Computed values

Calculations on the (010) surface of GeSi2N4 (P21/m) (5.9 Å film) with r2SCAN meta-GGA yield an electron affinity of 4.4 eV.
Calculations on a sheet of alpha-GeSe (Pnma) (3 layers) with DFT (PBE) yield an electron affinity of 3.6 eV. Experiment gives GeSe (Pnma) an electron affinity of 4.27 eV (ionisation energy less the band gap).
With r2SCAN meta-GGA, we obtain for LaSO(110) surface (Cmce) (d_slab = 13.4 Å) an electron affinity of 1.6 eV.
Calculations on the (001) surface of β-TaNO (P21/c) (7.7 Å film) with DFT (PBEsol) yield an electron affinity of 5.0 eV.
Calculations on BiSb(11-20) surface (R3m) (d_slab = 11.1 Å) with LAK yield an electron affinity of 4.2 eV.
Calculations on a nanosheet of ordered GaTe0.5Se0.5 (R3m) (3L) with PBE+rVV10L (remark: doubtful) yield an electron affinity of 3.9 eV.
Calculations on ordered PbS0.5Se0.5(110) surface (P4mm) (d_slab = 18.4 Å) with r2SCAN meta-GGA yield an electron affinity of 3.3 eV.
Calculations on a sheet of 24H-CdI2 (P3m1) (4 layers) with PBE0@PBE yield an electron affinity of 3.3 eV.
With PBEsol+D3(BJ), we obtain for AlGa2PAs2(010) surface (Cm) (d_slab = 7.9 Å) an electron affinity of 4.2 eV.
With revTPSS, we obtain for a (001) slab of MgO (thickness ~8 Å, Zn replacing the outermost Mg atoms) an electron affinity of 3.4 eV.
Calculations on a nanosheet of 3R-MoS2 (R3m) (number of layers: 1) with LAK yield an electron affinity of 4.4 eV. Experiment gives MoS2 (P63/mmc) an electron affinity of 4 eV.
Calculations on a nanosheet of ordered Sb2S1.5Te1.5 with PBE+D3 yield an electron affinity of 4.7 eV.
Calculations on a nanosheet of Sn2Ge2Se3Te (Pm) (2L) with rev-vdW-DF2 (remark: doubtful) yield an electron affinity of 4.0 eV.
With r2SCAN meta-GGA, we obtain for vacancy-ordered double perovskite Cs2TeI6(111) surface (d_slab = 6.7 Å) an electron affinity of 4.1 eV.
Calculations on a sheet of GeBiSbTe4 with HSE06 hybrid DFT (remark: doubtful) yield an electron affinity of 4.1 eV.
With PBE+D3(BJ), we obtain for a nanosheet of Sb2SeTe2 (R3m) (2L) (remark: doubtful) an electron affinity of 4.4 eV.
Calculations on the (11-20) surface of Cs2O (R-3m) (10.7 Å film) with AM05 yield an electron affinity of 0.5 eV. In the lab, Cs2O (R-3m) shows an electron affinity of 0.6 eV.
Calculations on ordered Na0.5Li0.5Cl(110) surface (P4/mmm) (d_slab = 5.4 Å) with DFT (PBEsol) yield an electron affinity of 1.5 eV.
Calculations on a nanosheet of CrBr2 (C2/m) (2L) with DFT-LDA (remark: not the ground state) yield an electron affinity of 4.9 eV.
Calculations on a nanosheet of InSb3Se3Te3 with HSEsol (remark: doubtful) yield an electron affinity of 4.8 eV.
With r2SCAN meta-GGA, we obtain for the (100) surface of rutile GeO2 (P42/mnm) (6.7 Å film) an electron affinity of 6.3 eV.
Calculations on vacancy-ordered double perovskite SnRb2Br6(111) surface (d_slab = 19.1 Å) with DFT-LDA yield an electron affinity of 5.3 eV.
With HSE06@PBE, we obtain for Ga3P2As(11-20) surface (P3m1) (d_slab = 7.7 Å) an electron affinity of 3.9 eV.
Calculations on MgPbSSe(11-20) surface (R3m) (d_slab = 4.0 Å) with DFT (PBEsol) yield an electron affinity of 2.9 eV.